First-principles data

GGA-PBEsol run on tetragonal CuO in P42/mmc, #131 (remark: doubtful; without LO-TO splitting) finished: maximum zone-center phonon frequency (no LO-TO splitting) = 539 cm-1; vs expt.: CuO (monoclinic tenorite, C2/c): highest zone-centre phonon = 633.5 cm⁻¹ (powder, in situ Raman)
BLYP run on hexagonal Cu12AlZnBi2 in P-6m2, #187, ε = -2.4% along [11-20], all other strain components zero finished: density of states within about 0.4 eV of the Fermi energy = 0.299 states/eV per atom